Calculated properties

Within DFT (r2SCAN), TaNbN2 [P-3m1, no. 164] is found to have a lattice constant a of 2.920 Å, a lattice parameter c of 5.868 Å, a volumetric mass density of 11.57 g/cm3, an average nearest-neighbour interatomic distance of 2.224 Å, a shortest bond length from Nb to its first coordination sphere of 2.256 Å and a distance from Nb to its farthest first-shell neighbor of 2.256 Å.
Mn5Ga2Ge [I-4m2, no. 119] ((001) in-plane biaxial strain of -2%) was studied in hybrid DFT (HSE06) (remark: not the ground state), where its volume per atom equals 16 Å³/atom.
CrAs2Se6 [R3, no. 146] ((0001) in-plane biaxial strain of +1.6%) was studied in HSEsol, where its total magnetic moment per atom equals 0.2 μB per atom.
GdCu2Al3 [P6/mmm] was studied in DFT (PBEsol), where its electronic DOS in a window of about ±0.2 eV centered on the Fermi energy equals 0.323 states/eV per atom, its spin polarization near the Fermi level equals -16.57 %, its VRH shear modulus G equals 72.71 GPa, its VRH-averaged elastic modulus E equals 177.0 GPa, its single-crystal elastic constant C11 equals 185.7 GPa and its single-crystal elastic constant C12 equals 52.82 GPa.
Li3NbO4 [I-42m, no. 121] was studied in DFT (PBEsol), where its formation enthalpy equals -2.4 eV/atom.
Al3N2As [I-4m2, no. 119] was studied in r²SCAN+D4, where its electronic DOS in a window of about ±0.2 eV centered on the Fermi energy equals 0.048 states/eV per atom.
Within DFT (r2SCAN), ScRh4In3 [Pmmm] is found to have a volume per atom of 16 Å³/atom.
MoWCoNi2Si4 [C2] (C2 order with 100% unlike pairs) was studied in HSEsol+SOC (remark: doubtful: it includes the strain energy of another functional's geometry), where its relative energy E_rel (reference: Cm ordering) equals -1.678 meV/atom.
CH4N2S [P21/c, no. 14] (at 2 GPa) was studied in rVV10, where its conduction-band effective mass equals 0.94 m₀.
Within r²SCAN+rVV10, Ta2Nb7 [C2/m, no. 12] (at 6 GPa) is found to have an electronic DOS in a window of about ±0.2 eV centered on the Fermi energy of 1.316 states/eV per atom.
Ti2Rh [I4/mmm, no. 139] (at 10 GPa) was studied in r²SCAN+SOC, where its electronic DOS in a window of about ±0.2 eV centered on the Fermi energy equals 0.383 states/eV per atom and its ⟨vF⟩ equals 4.907 10⁵ m/s.
As measured, Ta2O5 (Pmmm) has a volume of 12.73 Å³/atom (diffraction). Ta2O5 [C2/m] was studied in DFT (r2SCAN) (remark: doubtful: it relaxed to a cell whose proportions differ from the given one's by over 8%), where its volume per atom equals 17 Å³/atom.
Within DFT (r2SCAN), Ga4SbAs3 [P63mc] (on the lattice of Ga4SbP3) is found to have a VRH shear modulus G of 45.24 GPa, a VRH-averaged elastic modulus E of 117.6 GPa, a single-crystal elastic constant C11 of 164.3 GPa, a single-crystal elastic constant C12 of 72.90 GPa and a single-crystal elastic constant C13 of 53.13 GPa.
Within r²SCAN+rVV10, NbMn2S6 [C2/m, no. 12] is found to have a total magnetic moment per atom of 0.6 μB per atom.
Zn6SnS3Se4 [Cm, no. 8] was studied in DFT-LDA, where its directionally averaged hole effective mass (harmonic mean) equals 0.659 m₀.
V7Cr6 [R-3m, no. 166] ((0001) in-plane biaxial strain of +1.5%) was studied in DFT (r2SCAN), where its strain-induced change in total energy equals 4.932 meV/atom and its half-trace of the in-plane stress tensor (compression negative) equals 4.546 GPa.